Task: estimate the r2SCAN+rVV10 result for AuGaO2 in R-3m (at a pressure of 20 GPa).
Answer: cell volume per atom 10.9 Å³/atom

Task: estimate the DFT-PBEsol result for LaAl2SiSn in P3m1.
Answer: cell volume per atom 23.8 Å³/atom

Q: What does DFT-PBEsol give for GeSi7 in R3m?
A: The cell volume per atom is 20.3 Å³/atom.

Task: estimate the DFT (LDA) result for Cu2GaInSe2Te2 in P1.
Answer: cell volume per atom 25.0 Å³/atom

Task: estimate the BEEF-vdW result for V2Ru5Ir in Amm2.
Answer: cell volume per atom 13.9 Å³/atom

Task: estimate the r2SCAN+D3(BJ) result for TiRh4Zn2Ga in P4/mmm.
Answer: cell volume per atom 13.4 Å³/atom

Task: estimate the HISS result for Bi2O2Se in I4/mmm.
Answer: cell volume per atom 18.2 Å³/atom
As measured, Bi2O2Se (I4/mmm) has a volume of 18.49 Å³/atom (diffraction).

Q: What does MACE-MPA-0+D3(BJ) (machine-learned potential) give for As6Ga5In in P3m1?
A: The cell volume per atom is 23.9 Å³/atom.